Computed values

Sn2CGe in P-4m2 was studied in r2SCAN, where its E$_{form}$ equals 0.61 eV atom⁻¹.
SnGe2SiO8 in Imm2 (+3% biaxial strain in the (100) plane) was studied in PBEsol, where its a equals 6.192 angstrom, its lattice parameter b equals 6.562 angstrom, its unit-cell edge length c equals 6.030 angstrom, its D$_{calc}$ equals 5.694 g cm⁻³, its average nearest-neighbor distance ⟨d$_{NN}$⟩ equals 1.872 angstrom and its minimum first-shell distance around Si equals 1.828 angstrom.
ordered Ta$_{0.6}$Nb$_{0.4}$C in Cm was studied in MACE-MPA-0 (machine-learned potential), where its cell volume per atom equals 11.7 Å³/atom.
Sc$_{2}$YN$_{3}$ in I4/mmm was studied in AM05 (remark: doubtful: it includes the strain energy of another functional's geometry), where its E$_{form}$ equals -1.83 eV atom⁻¹.
Within r2SCAN, CaC$_{6}$ in Pm$\bar{3}$m (on the lattice of CaB6) is found to have an average nearest-neighbor distance ⟨d$_{NN}$⟩ of 1.535 angstrom and a mean C-site bond distance (CN = 5) of 1.869 angstrom.
ordered In$_{0.75}$Ga$_{0.25}$P in Cm (-1% uniaxial strain along [001]) was studied in r2SCAN, where its strain-induced change in total energy equals 0.847 meV atom⁻¹ and its σ (uniaxial, tension positive) equals -1.046 GPa.
SrTi$_{2}$SnO$_{6}$ in P4/mmm was studied in PBEsol (remark: doubtful), where its hole conductivity effective mass (directional harmonic mean) equals 0.795 m0.
Within PET-OMAD-S (machine-learned potential), AuAgAl in R3m is found to have a lowest optical-branch frequency at the BZ center (negative for an imaginary mode) of 64.31 cm-1.
RuCo in R$\bar{3}$m was studied in LDA (remark: not the ground state), where its density of states within about 0.2 eV of the Fermi energy equals 1.393 states/eV per atom, its average Fermi velocity equals 4.021 10⁵ m/s, its spin polarization ratio near the Fermi energy equals 6.87 % and its largest local spin magnetic moment μ$_{spin}$ equals 0.457 μB.
Si$_{6}$CGe$_{5}$ in P3m1 (-0.8% biaxial strain in the (0001) plane) was studied in PBE, where its density of states within about 0.4 eV of the Fermi energy equals 0.082 states/eV per atom, its strain-induced change in total energy equals 1.634 meV atom⁻¹ and its direction-averaged in-plane stress σ$_{ip}$ (positive for tension) equals -1.548 GPa.
Ga3AlP4 in Cm (-2% biaxial strain in the (010) plane) was studied in HSE06@PBE, where its calculated direct gap E$_{g}$,dir equals 2.449 eV.
HfWO$_{4}$ in P4/mmm (+2% biaxial strain in the (110) plane) was studied in PBEsol, where its calculated band gap equals 0.00 eV.
Within MACE-MPA-0 (machine-learned potential), ScTaO$_{4}$ in I4$_{1}$/a is found to have an E$_{form}$ of -3.29 eV atom⁻¹.
Sc$_{2}$InN$_{3}$ in I4/mmm (-1.5% biaxial strain in the (001) plane) was studied in WC, where its calculated band gap equals 0.37 eV.
hexagonal CdS was studied in LDA, where its hole conductivity effective mass (directional harmonic mean) equals 0.281 m0. Measurements on CdS (P63mc) find a hole mass of 0.8 m_e (wurtzite).
Within LAK, Pb$_{2}$ZrSnO$_{6}$ in I4mm (on the lattice of Pb2ZrTiO6) is found to have a hole conductivity effective mass (directional harmonic mean) of 0.685 m0.
Ba2LaCu3O7 in Pmmm (+3% biaxial strain in the (001) plane) was studied in PBEsol, where its direction-averaged in-plane stress σ$_{ip}$ (positive for tension) equals 7.091 GPa.
ordered Mg$_{0.25}$Cd$_{0.5}$Zn$_{0.25}$O in Pm was studied in SevenNet-0 (machine-learned potential), where its cell volume per atom equals 14.4 Å³/atom.
ordered AlP$_{0.5}$As$_{0.5}$ in R3m was studied in PET-MAD-S 1.6 (machine-learned potential), where its E$_{form}$ equals -0.67 eV atom⁻¹.
Within PBEsol, LuAlHfO5 in Amm2 is found to have a calculated band gap of 3.43 eV.
SiO$_{2}$ in P6$_{3}$22 was studied in PET-OMat-S+D3(BJ) (machine-learned potential), where its cell volume per atom equals 15.6 Å³/atom. Experiment gives SiO2 (P3221) a volume of 12.57 Å³/atom (diffraction).
Within rSCAN, SiGe in P-6m2 (-1% uniaxial strain along [11-20]) is found to have a calculated direct gap E$_{g}$,dir of 0.814 eV.
Within rVV10, AlBNSb in P$\bar{6}$m2 (remark: doubtful: it relaxed to a cell whose proportions differ from the given one's by over 8%) is found to have a modulus of rigidity (Hill average) of 35.67 GPa, a Young's modulus E in the Hill approximation of 89.45 GPa, a C$_{11}$ of 300.9 GPa, a C$_{12}$ of 121.2 GPa, a C$_{13}$ of 5.08 GPa and a C$_{33}$ of 23.99 GPa.
ordered Ga$_{0.5}$Al$_{0.5}$ in R$\bar{3}$m was studied in PBE, where its E$_{form}$ equals 0.04 eV atom⁻¹.